Compound; Space group; Method; Result; expt.
CsKMg2Sb2; P4mm, no. 99; PBEsol; "elastic stiffness coefficient c33 22.55 GPa; elastic stiffness coefficient c44 7.78 GPa; νH 0.244; polycrystalline longitudinal sound velocity 3.051 km s⁻¹; polycrystalline transverse sound velocity 1.776 km s⁻¹; θD from the mean sound velocity 181.4 K"; -
La2Pt3AgSi4; P-4m2, no. 115; vdW-DF-cx; "elastic stiffness coefficient c33 218.8 GPa; elastic stiffness coefficient c44 79.41 GPa; νH 0.301"; -
CuInSe2; I-42m, no. 121; PBEsol; "elastic stiffness coefficient c33 31.01 GPa; elastic stiffness coefficient c44 4.48 GPa; νH 0.324"; CuInSe2 (I-42d): Poisson's ratio 0.35 (polycrystal, 295 K, from pulse-echo speeds of sound)
PdNiAu6; I4/mmm, no. 139; r2SCAN; "elastic stiffness coefficient c33 175.4 GPa; elastic stiffness coefficient c44 48.91 GPa; νH 0.433; polycrystalline longitudinal sound velocity 3.351 km s⁻¹; polycrystalline transverse sound velocity 1.155 km s⁻¹; θD from the mean sound velocity 154.1 K"; -